DFT results

formula  space group  method  result  experimental value
Cs2CrO4  Pnma  DFT-r2SCAN  formation energy from the elements -2.15 eV atom⁻¹  formation enthalpy = -2.116 eV/atom (298 K)
C40 Si2V  P6422  B3LYP  volume per atom 12.8 Å³/atom  volume = 12.82 Å³/atom (diffraction)